Simulation summary

ordered Sn0.5Ge0.5N (Ima2), (001) plane strained biaxially by -0.5% by PBE+D3 → calculated lowest direct bandgap 1.590 eV
indium(II) sulfide (InS) (P-6m2), (0001) plane strained biaxially by +3% by DFT (PBE) → calculated lowest direct bandgap 0.218 eV [experiment: unstrained InS (β, orthorhombic): smallest direct gap = 2.58 eV]
CuAu-ordered Al0.5Ga0.5As, (110) plane strained biaxially by -3% by HSE06 hybrid DFT → calculated lowest direct bandgap 1.748 eV
HgTe (P3221) by HSEsol → calculated lowest direct bandgap 0.894 eV [experiment: HgTe (F-43m): band gap = 0 eV (a semimetal, at an unstated temperature)]
ZrO2 (P42/nmc), -1.6% uniaxial strain along [100] by GW (G0W0 from LDA) → calculated lowest direct bandgap 5.841 eV [experiment: ZrO2 (tetragonal, P42/nmc): smallest direct gap = 5.87 eV (film, nanostructure, 5 nm layers in Al2O3 nanolaminate, Al2O3 absorption subtracted, optical transmission and reflection)]
Sc2AlN3 (Immm), (001) plane strained biaxially by -0.5% by optB88-vdW → calculated lowest direct bandgap 1.613 eV
ordered Sn1.5Ge1.5N4 (R-3m) by HSE06 hybrid DFT → calculated lowest direct bandgap 1.395 eV
HfZrO4 (Pc), -0.5% biaxial strain in the (001) plane by GLLB-SC → calculated lowest direct bandgap 7.371 eV
K2SrH2I2 (P4/mmm), under 4 GPa by HSE06@PBE → calculated lowest direct bandgap 3.820 eV
La2NClI2 (P-4m2) by PW91 → calculated lowest direct bandgap 1.342 eV
SnGeS2 (Pmn21) by r²SCAN+rVV10 → calculated lowest direct bandgap 1.440 eV
Zn2SnSiO6 (R3), (0001) plane strained biaxially by +2.4% by HSE06@PBE → calculated lowest direct bandgap 3.918 eV